First-principles data

Formula; Symmetry; System; Method; Cell volume per atom [Å³/atom]; expt.
α-BiI; #12; -; r2SCAN+rVV10; 40.2; volume = 39.31 Å³/atom (diffraction)
RbXeF5; Cm; -; r²SCAN; 18.6; -
LaMoAsO; #129; -; r²SCAN; 18.8; -
Zr₃Mo₂Ga₃B; #193; -; r²SCAN; 16.3; -
K₅GaTi₂O₈; #2; no spin; r2SCAN+rVV10; 19.1; -
Mg₂OF₂; #164; -; r2SCAN+rVV10; 10.3; -
Li3CrF6; R-3; -; r2SCAN+U; 10.2; -
MgNiIrGa; F-43m; -; r²SCAN; 13.4; -
LaGeRuO₆; #162; -; r²SCAN; 13.0; -
U₂BC; #12; -; GGA-PBE; 13.7; -
TlAg3Se2; P-3m1; -; HSE; 30.5; -
WO₃; #33; -; r2SCAN+D4; 13.2; WO3 (P21/c): volume = 13.22 Å³/atom (diffraction)
Sr₃Ag₂AuBi₃; #194; -; r²SCAN; 30.2; -
HgCr₂F₆; #227; -; r2SCAN+U; 15.0; -
CdFeF₅; #15; -; r2SCAN+U; 14.2; -
WCl₄; #2; -; r2SCAN+U+rVV10; 24.7; -
Cs₂LiScF₆; #225; -; HSE; 16.6; -
ScFe₃B₂; #191; -; r²SCAN; 10.7; -
Ca₆Pr₃Cu₂Bi₉; #147; -; GGA-PBE; 32.4; -
Cu₂Ni₃O₅; #15; -; r²SCAN; 9.3; -
Co₂CrF₆; #136; -; PBE+U; 12.9; -
Ca₂MgF₆; #71; -; r2SCAN+rVV10; 12.1; -
Rb₂ScTiCl₆; #164; -; r2SCAN+U; 27.4; -
LuHg2F7; Imm2; -; r²SCAN; 12.6; -